Computed values

formula & symmetry & system & method & remark & result & lab value \\
\hline
WPt₅Zn₄ (101) & P4/mmm, no. 123 & 11.0 Å thick & HSE03 & - & density of states within about 0.2 eV of the Fermi level 0.348 states/eV per atom & - \\
InAu2Sb & P4/mmm & (110) surface, 11.2 Å film & PBEsol & doubtful: this method may have relaxed the cell to another structure than the given one & density of states within about 0.2 eV of the Fermi level 0.378 states/eV per atom & - \\
PbCdSnTe₃ (010) & Imm2, no. 44 & 9.4 Å thick & r2SCAN & - & electron affinity 4.11 eV & - \\
InSeF & C2/m, no. 12 & freestanding sheet, 2L & r²SCAN+D3(BJ) & - & electron affinity 4.41 eV & - \\
Zr₂SSe₃ & Pmn2₁, no. 31 & freestanding sheet, 1L nanosheet & HSEsol & - & ionization potential 6.29 eV & - \\
SiGe (010) & Pnnm, no. 58 & 11.8 Å thick hydrogen-passivated film & PET-OMat-S (machine-learned potential) & - & surface energy relative to the bulk and H2 molecules 0.169 J/m² & - \\
ZrCuAl & P31m & - & TM & - & density of states within about 0.4 eV of the Fermi level 0.512 states/eV per atom & - \\
rocksalt indium phosphide & Fm3̄m, no. 225 & In-site Y (Y_{In}), 1 of 16 replaced & HSE06 & doubtful & substitution energy -3.09 eV & - \\
Pd₆NiAg & P4/mmm, no. 123 & - & PBEsol & - & density of states within about 0.4 eV of the Fermi level 1.350 states/eV per atom; spin polarisation near the Fermi level -29.32 %; largest spin moment on one atom 0.860 μB & - \\
HfSi2 & C2/c & Ni substituting for Hf, 1 in 10 & PBEsol & - & density of states within about 0.4 eV of the Fermi level 0.244 states/eV per atom & - \\
RbMnVBr6 & P312 & (11-20) surface, 6.7 Å film & HSE06 & - & ionization potential 7.44 eV & - \\
V₉W (100) & P2₁/m, no. 11 & 14.0 Å thick & PBEsol & - & calculated band gap 0.00 eV & - \\
CrGe₂F₆ & P1̄, no. 2 & - & HSE06 & - & largest spin moment on one atom 3.753 μB & - \\
MnFeAs (110) & F4̄3m, no. 216 & 5.7 Å thick & r2SCAN & doubtful & work function 3.97 eV & - \\
Ca₂TeCl₂ & P3̄m1, no. 164 & - & PBEsol & - & mean electron effective mass 0.52 electron masses & - \\
manganese carbonate (MnCO₃) & P2/c, no. 13 & - & r²SCAN+rVV10 & not the ground state & volume 10.5 Å³ per atom & MnCO3 (R-3c): volume = 10.28 Å³/atom (diffraction) \\